First-principles data

| Formula | Space group | Method | Remark | Result | lab value |
|---|---|---|---|---|---|
| rutile-type magnesium dihydride | - | r2SCANh | - | theoretical direct band gap 5.94 eV | - |
| γ-copper monobromide | F$\bar{4}$3m | PBE0 | without LO-TO splitting | highest phonon wavenumber at q = 0 (without LO–TO splitting) 126 cm^-1 | highest zone-centre phonon 138 cm⁻¹ (single crystal, 80 K, Raman) |
| carlinite (dithallium sulfide) | - | BEEF-vdW | - | atomic volume 36 Å^3/atom | volume 28.91 Å³/atom (diffraction) |
| barium pentatitanate (BaTi$_{5}$O$_{11}$) | P2$_{1}$/c | HSE06+D3 | - | static k value 40 | static permittivity 42 (monoclinic, ceramic, microwave frequency) |